We ran PBE0 on Pb₂SnTiO₆ (P4/mmm, No. 123) and found that its calculated smallest direct gap is 3.782 eV. When PbCdS₂ (Cm, No. 8) (-1.5% uniaxial deformation along [001]) is calculated with DFT-PBE, the energy relative to the unstrained cell is 0.997 meV/atom and the uniaxial stress, positive in tension is -0.876 GPa. We ran DFT-PBE on NbW₂Mo (P2/m, No. 10) (remark: without LO-TO splitting) and found that its highest zone-center phonon is 256 cm⁻¹. When rock-salt HfN is calculated with DFT-PBE, the bulk modulus is 272 GPa. In experiments on HfN (Fm-3m), the bulk modulus is 260 GPa.